Calculated properties

At the GGA-PBEsol level, a two-dimensional (2D) nanosheet of S2Se2TaW (remark: doubtful) shows a WF of 5.60 eV. According to MACE-MPA-0 (machine-learned potential), C40 NbSi2 (No. 180) has a C44 of 128.8 GPa, a Poisson's ratio (Voigt–Reuss–Hill average) of 0.253, a longitudinal sound velocity v_l (polycrystalline) of 8.525 km/s, an aggregate shear-wave velocity V_S of 4.900 km/s and a Θ_D (elastic) of 661.7 K. As measured, it has a C44 of 145.3 GPa (single crystal, resonant ultrasound spectroscopy), a Poisson's ratio of 0.18 (single crystal, isotropic average of resonant ultrasound elastic constants) and a Debye temperature of 608 K (calorimetric, low-temperature specific heat).